DFT results

Within AM05, a thin (112̄0)-oriented layer of ordered Cd₀.₅Hg₀.₅Te (t_film ≈ 7 Å, surface ∥ parent {110}_cubic, outermost Te → S) is found to have an electron affinity of 4.76 eV.
The (0001) surface of A-type Lu2O3 (space group P-3m1) (11.4 Å film) was studied in PBE+D3(BJ), where its electron affinity equals 2.81 eV. When Lu2O3 (Ia-3) is measured, the electron affinity is 2 eV.
A (100)-oriented surface of ordered ZnS₀.₈Te₀.₂ (space group I4̄m2) (film thickness 7.8 Å) was studied in LDA, where its electron affinity equals 3.80 eV.
Within r2SCAN+D3(BJ)-ATM, a nanosheet of BiSb₅Te₉ (space group Cm) (1-layer-thick film) is found to have an electron affinity of 4.19 eV.
A (110)-oriented surface of 3C-SiC (space group F4̄3m) (hydrogen-terminated film, 9.2 Å thick) was studied in GGA-PBEsol, where its electron affinity equals 3.19 eV.
Within LAK, a (110)-oriented surface of zinc-blende ZnS (space group F4̄3m) (film thickness 11.6 Å) is found to have an electron affinity of 3.21 eV. In experiments on it, the electron affinity is 3.8 eV ((110) face, photoemission ionisation energy minus band gap).
A sheet of MoSSe (space group P-3m1) (3 layers) was studied in PBE+D3(BJ) (remark: doubtful), where its electron affinity equals 4.21 eV.
Within r²SCAN, a (110)-oriented surface of CaV₂O₆ (space group C2/m) (film thickness 10.4 Å) is found to have an electron affinity of 4.85 eV.
Within LDA, a nanosheet of ThTe₂I₂ (space group C2/m) (1-layer-thick film) is found to have an electron affinity of 4.27 eV.
Within PBE0@PBE, a (010)-oriented surface of GeSi₂N₄ (space group P2₁/m) (film thickness 6.0 Å) is found to have an electron affinity of 3.85 eV.
Within GGA-PBEsol, a (100)-oriented surface of BiNbTe₄ (space group Pmn2₁) (film thickness 5.7 Å) is found to have an electron affinity of 4.52 eV.
A (110)-oriented surface of diamond-cubic Ge (space group Fd3̄m) (hydrogen-terminated film, 10.2 Å thick) was studied in AM05, where its electron affinity equals 3.53 eV.
Within LDA, a (101)-oriented surface of gamma-SnF₂ (film thickness 8.6 Å) is found to have an electron affinity of 2.80 eV.
Within HSE06, a (100)-oriented surface of BaBiO₂Cl (space group Cmcm) (film thickness 5.8 Å) is found to have an electron affinity of 3.26 eV.
A (100)-oriented surface of ordered Zr₀.₅Hf₀.₅O₂ (space group I4̄m2) (film thickness 4.0 Å) was studied in GGA-PBE, where its electron affinity equals 2.85 eV.
A nanosheet of Sb₂Se₃ (space group Pnma) (1-layer-thick film) was studied in HSE06, where its electron affinity equals 4.25 eV. In experiments on Sb2Se3 (Pnma), the electron affinity is 4.15 eV.